Calculated properties

MgZnO$_2$ (space group #156), biaxial ε$_∥$ = +0.8%, (0001) plane by DFT-PBE -> hole mass (harmonic mean over directions) 0.985 m_e, energy relative to the unstrained cell 1.008 meV/atom, mean in-plane stress, positive in tension 1.566 GPa
R-Nb2O5 (space group C2/m) by SevenNet-0 (machine-learned potential) -> volume 14.7 Å³/atom [observed: volume 14.64 Å³/atom (diffraction)]
TiHf2NbO8 (space group Pmmm), -2.4% biaxial strain in the (100) plane by DFT-PBEsol -> lattice constant a 3.171 Å, lattice constant b 6.551 Å, lattice constant c 6.581 Å, density 7.601 g/cm³, mean distance to the nearest neighbour 1.993 Å, shortest distance from Hf to its first shell of neighbours 2.006 Å
CdB2I8 (space group P-3m1) by SevenNet-l3i5+D3(BJ) (machine-learned potential) (remark: doubtful: it relaxed to a cell whose proportions differ from the given one's by over 8%) -> formation energy -0.34 eV/atom
Mn3Ru3AsP2 (space group P-6) by DFT-PBEsol -> density of states within about 0.2 eV of the Fermi level 0.645 states/eV per atom, spin polarisation near the Fermi level -6.06 %, largest spin moment on one atom 3.377 μB
Cd$_5$SSe$_2$Te$_2$ (space group #160), +1% axial strain along [0001] at fixed cross-section by DFT-PBE -> mean distance to the nearest neighbour 2.698 Å, shortest distance from Se to its first shell of neighbours 2.689 Å, longest distance from Se to its first shell of neighbours 2.722 Å
KCaCO$_3$F (space group #187) by SevenNet-0+D3(BJ) (machine-learned potential) -> volume 14.5 Å³/atom [observed: volume 14.32 Å³/atom (293 K, diffraction)]
BN, nanosheet, strained +2.25% along both in-plane axes by MS2 (remark: without LO-TO splitting) -> highest zone-center phonon 1265 cm-1
Ni (space group #229) by LDA (VWN) -> magnetic moment 0.52 μB/atom [observed: Ni (bcc, Im-3m): saturation moment per atom 0.52 μB (film under 3.5 nm thick on GaAs(001))]
TiSn$_3$Te$_8$ (space group #166) by SevenNet-0 (machine-learned potential) -> lowest optical phonon at the zone centre (negative if imaginary) 19.65 cm⁻¹
Ca2CuFeO4 (space group P4/mmm), +2.4% biaxial strain in the (001) plane by DFT-PBEsol -> strain normal to the (001) plane -1.016 %
Ge$_{15}$Si (space group #156), biaxial ε$_∥$ = -2.4%, (0001) plane by PET-OMAD-S (machine-learned potential) -> volume 21.8 Å³/atom
Li4RuIrO6 (space group C2) by SevenNet-l3i5 (machine-learned potential) -> lowest optical phonon at the zone centre (negative if imaginary) 105.8 cm⁻¹
cubic SrTiO3 (space group Pm-3m), -1% uniaxial strain along [001] by TPSS -> calculated band gap 2.08 eV [observed: unstrained SrTiO3 (Pm-3m): band gap 3.2 eV (powder, photoelectrochemical photocurrent spectrum)]
rock-salt TaC (space group #225), +1% [111] uniaxial strain by rev-vdW-DF2 -> calculated band gap 0.00 eV
MnFe$_3$Pd$_4$ (space group #139) by DFT-PBE -> density of states within about 0.2 eV of the Fermi level 0.888 states/eV per atom, spin polarisation near the Fermi level -67.69 %, largest spin moment on one atom 3.629 μB